First-principles data

- BAlAsN (#156): LDA bulk modulus K 156 GPa
- Ga2Al2Sb3As (#160): MACE-MPA-0 (machine-learned potential) minimum optical phonon frequency ω_min at the Γ point (imaginary modes negative) 40.62 cm-1
- LaTiNO2 (#51), lattice parameters set to LaZrNO2 values: r2SCAN mean nearest-neighbour distance 2.141 Å, mean distance d_avg of the 6 nearest atoms from the Ti site 2.108 Å
- face-centered cubic Mo: r2SCAN atomic volume 15.9 Å^3/atom; vs lab value: Mo (Im-3m): volume 15.58 Å³/atom (diffraction)
- Ba2InTaO6 (P4/mmm), -1% biaxial strain in the (110) plane: LAK calculated E_gap 1.06 eV
- BiSbSTe2 (Cm): PBEsol enthalpy of formation -0.20 eV per atom
- hcp Ag (#194): LDA atomic volume 16.1 Å^3/atom; vs lab value: volume 17.81 Å³/atom (diffraction)
- Ge2Y2Te5 (#164), biaxially strained by +0.75% in the (0001) plane: rVV10 minimum optical phonon frequency ω_min at the Γ point (imaginary modes negative) -51.44 cm-1
- HfTi3N4 (#166), ε_[0001] = -1%, uniaxial: PET-MAD-S 1.6 (machine-learned potential) strain energy 0.947 meV per atom, tension-positive uniaxial stress -3.009 GPa
- NbRu3O8 (#65), biaxially strained by +1% in the (100) plane: SevenNet-l3i5 (machine-learned potential) atomic volume 11.3 Å^3/atom
- Ru2GeSi (#4), ε_[010] = -1.5%, uniaxial: PET-OMAD-S (machine-learned potential) atomic volume 13.4 Å^3/atom
- SnTa2CGe2 (#119): r2SCAN crystallographic density Dx 8.210 g cm⁻³, mean nearest-neighbour distance 2.350 Å, a 3.866 Å, lattice parameter c 17.26 Å, mean distance d_avg of the 2 nearest atoms from the Ta site 2.064 Å
- ZnHgBr4, sheet, ε_biax = +2.4% in plane: PBE minimum optical phonon frequency ω_min at the Γ point (imaginary modes negative) -145.0 cm-1
- Sc3BN4 (C2/m): PBEsol atomic volume 10.0 Å^3/atom
- HoTb2Co4Si4 (#71): PBE atomic volume 15.8 Å^3/atom
- Au3Bi2PS6 (#164): PBE density of states within about 0.4 eV of the Fermi energy 0.245 states/eV per atom